With GFN1-xTB (tight binding), we obtain for ordered Sn0.25Si0.25Ge0.5 (space group P3m1) (at a pressure of 3 GPa) a volume per atom of 24.3 Å³/atom. Calculations on Au2In3Ag3 (space group Pmm2) (at a pressure of 4 GPa) with r2SCAN yield a volume per atom of 18.7 Å³/atom. With PW91, we obtain for cubic CdS (space group F-43m) (-1.5% uniaxial strain parallel to [001]) a volume per atom of 26.0 Å³/atom. In experiments on unstrained CdS (F-43m), the volume is 24.81 Å³/atom (diffraction). Calculations on ordered Ga0.5Al0.5Bi (space group P3m1) with r2SCAN yield a volume per atom of 32.4 Å³/atom. With CHGNet 0.3.0 (machine-learned potential), we obtain for RuW7 (space group Im-3m) (+1.6% uniaxial strain along [111]) a volume per atom of 16.0 Å³/atom. With PBE, we obtain for Zr3PbBa2O9 (space group P4/mmm) (remark: doubtful) a volume per atom of 14.9 Å³/atom. With PBE, we obtain for In2GaS3 (space group Immm) (-0.75% biaxial strain in the (001) plane) a volume per atom of 21.7 Å³/atom. Calculations on PtSi (space group P2_13) with AM05 yield a volume per atom of 14.6 Å³/atom. In the lab, PtSi (Pnma) shows a volume of 14.79 Å³/atom (diffraction). Calculations on AlGaSeS (space group P3m1) (under biaxial strain of +1.2% in the (0001) plane) with r²SCAN+D3(BJ) yield a volume per atom of 23.6 Å³/atom. With SevenNet-0 (machine-learned potential), we obtain for rock-salt CdTe (space group Fm-3m) a volume per atom of 29.0 Å³/atom. Experimentally, CdTe (F-43m) has a volume of 34.01 Å³/atom (diffraction). Calculations on Si2GeN4 (space group P2_1/m) with LAK yield a volume per atom of 11.2 Å³/atom. With GFN1-xTB (tight binding), we obtain for ordered In0.2Al0.8P (space group R3m) (-2% uniaxial strain parallel to [0001]) a volume per atom of 22.3 Å³/atom. With PBEsol, we obtain for Al4P2AsSb (space group Pmm2) (at a pressure of 4 GPa) a volume per atom of 21.9 Å³/atom. Calculations on Pb2Cd2SnTe5 (space group R3m) (-0.75% biaxial strain in the (0001) plane) with PET-OMat-S (machine-learned potential) yield a volume per atom of 32.0 Å³/atom. Calculations on Al4GaIn2P7 (space group Imm2) with MACE-MPA-0 (machine-learned potential) yield a volume per atom of 22.3 Å³/atom. Calculations on Pb4NiCr3 (space group P-3m1) with PBEsol yield a volume per atom of 20.8 Å³/atom. Calculations on V6SiAs (space group Pm-3) (-1.5% uniaxial strain parallel to [001]) with PET-OMAD-S (machine-learned potential) yield a volume per atom of 12.6 Å³/atom. Calculations on AlGaIn2N4 (space group P3m1) with PBE yield a volume per atom of 13.6 Å³/atom. Calculations on VNb2N3 (space group Cm) with CHGNet 0.3.0 (machine-learned potential) yield a volume per atom of 10.3 Å³/atom. Calculations on ZrSe (space group P6_3/mmc) with revPBE yield a volume per atom of 20.3 Å³/atom. With PBEsol, we obtain for NbHf2ZrN4 (space group Cmmm) (-1.2% uniaxial strain parallel to [010]) a volume per atom of 11.1 Å³/atom. Calculations on AlZnV2 (space group P4/mmm) with PBEsol yield a volume per atom of 13.5 Å³/atom. Calculations on Hf2P3I3 (space group Pm) (under biaxial strain of +1% in the (001) plane) with PBE+D3(BJ) yield a volume per atom of 29.4 Å³/atom. With GFN1-xTB (tight binding), we obtain for ReMo3S8 (space group P-6m2) (at a pressure of 1.5 GPa) (remark: doubtful: it relaxed to a cell whose proportions differ from the given one's by over 8%) a volume per atom of 17.3 Å³/atom. Calculations on Ag5SbS4 (space group Cmc21) (+2% biaxial strain in the (010) plane) with PET-OMAD-S (machine-learned potential) yield a volume per atom of 20.3 Å³/atom. In the lab, unstrained Ag5SbS4 (Cmc21) shows a volume of 21.06 Å³/atom (diffraction). Calculations on BaMg2Pb2 (space group P4/nmm) (+0.75% biaxial strain in the (001) plane) with PET-OMat-S (machine-learned potential) yield a volume per atom of 31.6 Å³/atom. In experiments on unstrained BaMg2Pb2 (P4/nmm), the volume is 30.27 Å³/atom (diffraction). With PBE, we obtain for A15 SnTa3 (under biaxial strain of +2.4% in the (001) plane) a volume per atom of 19.5 Å³/atom. In experiments on unstrained SnTa3 (Pm-3n), the volume is 18.36 Å³/atom (diffraction). With SevenNet-0 (machine-learned potential), we obtain for MgWO4 (space group Cmcm) a volume per atom of 14.0 Å³/atom. As measured, MgWO4 (P2/c) has a volume of 11.00 Å³/atom (diffraction). Calculations on Al3Mo (space group P4/mmm) with EAM (force field) yield a volume per atom of 16.8 Å³/atom. Experimentally, Al3Mo (Cm) has a volume of 15.11 Å³/atom (diffraction). Calculations on ordered PbS0.375Se0.625 (space group P2/m) with LDA yield a volume per atom of 27.2 Å³/atom. With PET-OMAD-S+D3(BJ) (machine-learned potential), we obtain for Ti3La2Li2O10 (space group I4/mmm) (at a pressure of 12 GPa) a volume per atom of 10.1 Å³/atom. Calculations on 8H-SiC (under biaxial strain of -0.75% in the (0001) plane) with PBE yield a volume per atom of 10.4 Å³/atom. Experimentally, unstrained SiC (8-layer polytype, P63mc) has a volume of 10.34 Å³/atom (diffraction).